Calculated properties

compound	space group	system	method	remark	result	measured
adsorbed HfCl$_{4}$ on bare Cu(111)	-	molecularly adsorbed at 1.14 per nm²	r2SCAN+rVV10	-	net Bader charge on the adsorbate -0.30 e; work function change on adsorption 0.30 eV	-
Si$_{2}$H$_{6}$ adsorbate on 4H-SiC(0001) with a complete Si–OH termination layer	-	molecularly adsorbed at 1.02 per nm²	rev-vdW-DF2//r2SCAN+rVV10	not checked against measurements; an idealized termination	adsorption energy (negative if bound) -0.26 eV	-
self-trapped holes (a peroxide at charge +2) in amorphous In-Zn oxide (In:Zn = 5:1)	-	on atoms within a few Å of an O site at the top of the valence band, originally bonded to Zn at 1.97 Å, Zn at 1.98 Å, In at 2.18 Å, Zn at 2.19 Å, In at 2.61 Å	HSE06 (relaxed in HSE06)	a learned potential made the glass; not checked against measurements, and a related check on crystals missed; one site in one model	transition level below conduction band (+2/0) 0.96 eV; transition level below conduction band (+2/+1) 0.71 eV; transition level below conduction band (+1/0) 1.20 eV; transition level above valence band (+2/0) 0.90 eV; transition level above valence band (+2/+1) 1.14 eV; transition level above valence band (+1/0) 0.65 eV	-
α-Al$_{2}$O$_{3}$	-	$\mathrm{Br_{O}}$ defect, total magnetic moment 0 μB for q = +5 and 1 μB for q = +4	HISS	it has rearranged away from the named sites; one charge is never the lowest (negative U); an unsure charge correction; such barriers missed their lab check, and real ones can be far lower	classical capture barrier from the configuration-coordinate curves (hole capture at charge +4) 0.07 eV; Marcus capture barrier (hole capture at charge +4) 0.05 eV	-
B-doped wurtzite AlN with B on 8.33% of cation sites	-	(0001) film, ε$_{xx}$ = ε$_{yy}$ = -2%, single SQS cell (Al$_{44}$B$_{4}$N$_{48}$), single ferroelectric domain	DFT (PBEsol)	the same calculation in r2SCAN+rVV10 missed its lab check	piezoelectric constant d33,f of a clamped film (along its normal) 2.56 pm/V	-
the gas-phase dissociative ionization e⁻ + TiCl4(NCMe) → TiCl4⁺ + MeCN + 2 e⁻	-	NCMe: acetonitrile	PBE0-D3(BJ)//ωB97X-D3(BJ)	not checked against measurements	thermochemical threshold energy at 0 K 11.55 eV	-
amorphous SiO$_{2}$ with 4.1 OH/nm²	-	reaction O-H* + RuCpEt(CO)2 → O-RuEt(CO)2* + CpH (RuCpEt(CO)2 = dicarbonyl(cyclopentadienyl)(ethyl)ruthenium) at a full inhibitor layer of (dimethylamino)trimethylsilane (bound by SiMe3(NMe2) + H* → SiC3H9* + C2H7N; 2.8 per nm²), less one molecule per cell,, in-plane cell area 1.45 nm², pressure of the gas 10 Pa	transition-state theory on HSE06-D3(BJ)//r2SCAN+rVV10	not checked against measurements; one patch of a glass that a learned potential made; the slab has a lower form; with estimated vibrations	log10 of the net rate per site in s⁻¹, ignoring competing reactions (150 °C) -16.4; log10 of the net rate per site in s⁻¹, ignoring competing reactions (250 °C) -13.0; log10 of the net rate per site in s⁻¹, ignoring competing reactions (350 °C) -10.9	-
bare NiAl(110) surface	-	I atom (bonded to 2 Ni and Al of the surface) of reacted HI (split into I (on Al and Ni) and H (on Ni)), adsorbate coverage of 1.08 per nm²	r2SCAN ΔSCF on r2SCAN+rVV10 geometries	not checked against measurements; other products may be lower	core-level I 3d5/2 binding-energy shift (relative to I bonded to H in gaseous HI, after adding the adsorbate-free surface's work function) -2.88 eV; initial-state part of the I 3d5/2 shift (relative to I bonded to H in gaseous HI, after adding the adsorbate-free surface's work function) 0.98 eV; final-state (screening) part of the I 3d5/2 shift (relative to I bonded to H in gaseous HI, after adding the adsorbate-free surface's work function) -3.86 eV	-
a-As$_{2}$Se$_{3}$	-	reaction As-As + H2O → As-OH + H-As of one molecule with one As-As bond, lowest-lying among such bonds considered	r2SCAN+rVV10	this method missed its lab check on reaction energies; a learned potential made the glass	reaction energy (from the free gas and the empty glass, negative if favourable) 0.28 eV	-
charge-compensated Al/Ce co-doped polar orthorhombic Hf$_{0.5}$Zr$_{0.5}$O$_{2}$ (Pca2_1) with Al on 12.5% and Ce on 6.25% of cation sites and vacancies on 3.12% of O sites	-	σ = 0, single SQS configuration, Hf$_{13}$Zr$_{13}$Al$_{4}$Ce$_{2}$O$_{62}$	r2SCAN meta-GGA	not checked against measurements; the polar phase is strongly distorted; uncertain, as one strain is very soft	Hill bulk modulus 169 GPa; Hill shear modulus 75 GPa	-
the aqueous cleavage of the Ga-As bond of Ga(OH)2(H2O)-AsH2 (a cluster model of GaAs) by water	-	2 further explicit waters, in pure water, hydrolysis	r2SCAN-D4/SMD//B3LYP-D4	this method missed its lab check; in ωB97M-V/SMD it lies below a neighboring minimum, so is no barrier from that side; includes the metal's uptake of water; the metal may hold too few waters	Gibbs energy of the second transition state relative to the separated reactants (Ga-As breaks, 25 °C) 20.3 kJ/mol	-
amorphous silicon nitride with 20 at.% incorporated H (SiN:H, simulated as Si$_{44}$N$_{62}$H$_{26}$)	-	one H2O molecule, diffusion bottleneck in a single cell, Si9N9 ring, centred 1.7 Å from the closest atom of the pristine glass, closest contact H···H at 1.36 Å	rev-vdW-DF2 on r2SCAN+rVV10 geometries	not checked against measurements; the glass is a bond-switching model; for the intact gas, which may also react with the glass	barrier to permeation (highest point of the easiest path through the glass, relative to the free gas) 0.50 eV; barrier to diffusion (highest point of the easiest path through the glass, relative to the lowest site) 1.15 eV	-
reaction Al(Me-amd)(CH3)* → Al(Me-amd)* + CH3* on Co(0001)	-	Me-amd: N,N'-dimethylacetamidinate	rev-vdW-DF2	this method missed its lab check	activation barrier from the adsorbed reactant 1.48 eV	-
gas-phase dissociative electron attachment e⁻ + BMe(OH)2 → B(OH)2 + CH3⁻	-	-	r2SCAN-D4//ωB97X-D3(BJ)	not checked against measurements	thermochemical threshold energy at 0 K 4.28 eV	-
amorphous InGaZnO4 of low density (5.53 g/cm³)	-	O atom (bonded to 2 In and 2 Zn at 2.02 to 2.19 Å), defect-free, quenched sample 7	LAK on r2SCAN geometries	such values missed their lab check; a learned potential made the glass	quadrupole coupling C_Q of ¹⁷O 1.49 MHz	-
gas-phase reaction SnEt4 → SnEt3 + Et	-	-	ωB97M-V//PBE0-D3(BJ)	-	bond dissociation enthalpy at 298 K 271.3 kJ/mol; Gibbs energy of reaction at 298 K and 1 bar 213 kJ/mol; Gibbs energy of reaction at 500 K and 1 bar 171 kJ/mol; Gibbs energy of reaction at 700 K and 1 bar 130 kJ/mol	-
gaseous MoF5(NH2)	-	name: amidopentafluoromolybdenum	binary-encounter-Bethe (BEB) theory on Hartree-Fock orbitals with an ωB97M-V threshold	not checked against measurements; Hartree-Fock's electronic state may differ from DFT's	total electron-impact ionization cross section at 12 eV 0.0212 Å²; total electron-impact ionization cross section at 15 eV 0.235 Å²; total electron-impact ionization cross section at 20 eV 0.961 Å²; total electron-impact ionization cross section at 30 eV 3.99 Å²; total electron-impact ionization cross section at 50 eV 7.52 Å²; total electron-impact ionization cross section at 70 eV 9.12 Å²	-
TiSi2	Fddd	dissolved Ag, rich limits set by the pure elements or spontaneous vacancies, ignoring other compounds	r2SCAN meta-GGA	not checked against measurements	equilibrium activation energy of diffusion as an interstitial, from its most stable site (Ti-rich) 3.19 eV; equilibrium activation energy of diffusion as an interstitial, from its most stable site (Si-rich) 2.66 eV	-
4-atom Ta cluster on clean Si(100), p(2×2) asymmetric-dimer reconstruction	-	energetically preferred flat adsorption geometry	r2SCAN+rVV10	an atom lies within the surface; the flat form isn't level	shortest Ta-Ta distance within the cluster 2.66 Å; shortest distance to a surface Si atom 2.53 Å; net Bader charge on the cluster 2.61 e; net Hirshfeld spin moment on the cluster 1.3 μB; adhesion energy against the free cluster frozen in this shape (positive if bound) 14.48 eV	-
beta-Si$_{3}$N$_{4}$	-	$\mathrm{Mg_{Si}}$ defect, uncharged, 2 unpaired electrons per defect, mean over crystal directions	HSE06 (partly with r2SCAN force constants) + T-matrix and Boltzmann transport	the same calculation in r2SCAN missed its lab check; leaves out scattering by the defect's spin or reorientation; rough, as it's largely extrapolated to long waves; this method makes the pure crystal's conductivity far too high; the force constants are rough	lattice thermal conductivity at 300 K (1e21 defects/cm³) 24.4 W/(m K)	-
SiGe (F-43m) with Tl on 1.56% of the Ge sites (3.7×10²⁰ cm⁻³)	-	ordered alloy, periodic array of neutral dopants, at the undoped r2SCAN lattice	r2SCAN meta-GGA	not checked against measurements	change from spin-orbit coupling in the Fermi level's depth in the band (undoped host with as many holes in rigid bands) 0.053 eV	-
the gas-phase dissociation Mo(PF3)2⁻ → Mo(PF3) + PF3⁻	-	-	ωB97M-V//ωB97X-D3(BJ)	not checked against measurements; a ground state's spin is unsure	dissociation energy at 0 K 3.49 eV	-
HCHO adsorbed on the Ni (111) facet	-	-	optB88-vdW//rev-vdW-DF2	the same calculation in rev-vdW-DF2 missed its lab check on binding energies	harmonic free energy of adsorption at 10 Pa (200 °C) 0.27 eV; harmonic free energy of adsorption at 10 Pa (300 °C) 0.52 eV; harmonic free energy of adsorption at 10 Pa (400 °C) 0.78 eV	-
polar orthorhombic (Pca21) Hf$_{0.5}$Zr$_{0.5}$O$_{2}$ with Sr on 6.25% of the cation sites and compensating vacancies on 3.12% of the O sites	-	mechanically free, single Hf$_{15}$Zr$_{15}$Sr$_{2}$O$_{62}$ SQS, monodomain, long axis as 1, polarization as 3, sign of P taken from the fluorite reference	r2SCAN meta-GGA	not checked against measurements	piezoelectric constant e33 -1.29 C/m²; piezoelectric constant e31 -1.43 C/m²; piezoelectric constant e32 -1.83 C/m²; piezoelectric constant e15 -0.38 C/m²; piezoelectric constant e24 0.52 C/m²	-
WRh3	P63/mmc	-	DFT (PBEsol)	-	lattice constant a 5.4398 Å; lattice constant c 4.3276 Å	a = 5.453, c = 4.35 Å (diffraction)
amorphous InGaZnO_x (In/Ga/Zn molar ratio 5/1/3)	-	O atom (bonded to 2 In, 1 Ga and 1 Zn at 1.83 to 2.40 Å), defect-free, melt-quenched sample 1	HSE06 on r2SCAN geometries	such values missed their lab check; a learned potential made the glass	quadrupole coupling C_Q of ¹⁷O 1.83 MHz	-
AlCpCl2 adsorbed on Al/Sc-terminated Al3Sc(111)	-	-	rev-vdW-DF2	some starts fell apart, so it may be short-lived	longest Al-Cl bond length within the adsorbate 2.35 Å	-
monoclinic HfO2	P21/c	C on O's site next to interstitial H, charge +3, at a 3-fold site of O, C1 symmetry, local vibrational mode: the 2nd highest of 5, a bend or wag of H across its bond to C	r2SCAN meta-GGA	-	isotope shift of the harmonic wavenumber (¹³C in place of ¹²C at the defect's C) -1.7 cm-1; isotope shift of the harmonic wavenumber (¹⁸O in place of ¹⁶O at an O 1.43 Å from the defect's C) -2.7 cm-1	-
amorphous In-Ga-Zn oxide (In:Ga:Zn = 1:1:2)	-	O atom (neighbours Zn at 1.91 Å (which has 4 O), In at 2.05 Å (5 O), In at 2.26 Å (6 O)), defect-free, quenched sample 1, 1 eV broadening, energy scale calibrated to ZnO's measured peak	r2SCAN with a full core hole	such values missed their lab check; a learned potential made the glass	onset of the O K-edge absorption (where the cross-section reaches 0.25 Mb) 531.05 eV; centroid of the O K-edge absorption (over 528 to 548 eV) 538.26 eV; peak energy of the O K-edge absorption (1st of 4 peaks) 533.2 eV; peak energy of the O K-edge absorption (2nd of 4 peaks) 536.2 eV; peak energy of the O K-edge absorption (3rd of 4 peaks) 538.7 eV; peak energy of the O K-edge absorption (4th of 4 peaks) 546.8 eV	-
fluorinated wz-ZnO(10$\bar{1}$0), 11.9 F nm⁻²	-	reaction Zn(CO)* + 2 F* → Zn vacancy + ZnF2(CO)(g) at a top Zn atom (originally bonded to 4 F and 1 O), 1.34 nm² supercell	HSE06-D3(BJ)//r2SCAN+rVV10	not checked against measurements; the surface is metastable, as it has a lower form	desorption energy of the etch product 2.61 eV	-
non-defect Si–Si bond near the interface of Si(001) covered by SiO$_{2}$	-	1.6 Å into the Si from interface 2, at a site bonded to 1 O + 3 Si, Fermi level at the VBM of Si	HSE06 hybrid DFT	one site in one model; not checked against measurements	formation energy from the neutral site as built (charge 0) 0.00 eV	-
SiHF* → SiF* + H* on W(110)	-	-	harmonic transition-state theory on optB88-vdW//rev-vdW-DF2	the same calculation in rev-vdW-DF2 missed its lab check on barriers	log10 of the forward rate constant in s⁻¹ (200 °C) 12.8; log10 of the forward rate constant in s⁻¹ (300 °C) 12.9; log10 of the forward rate constant in s⁻¹ (400 °C) 12.9; log10 of the backward rate constant in s⁻¹ (300 °C, per site at unit coverages) 9.2	-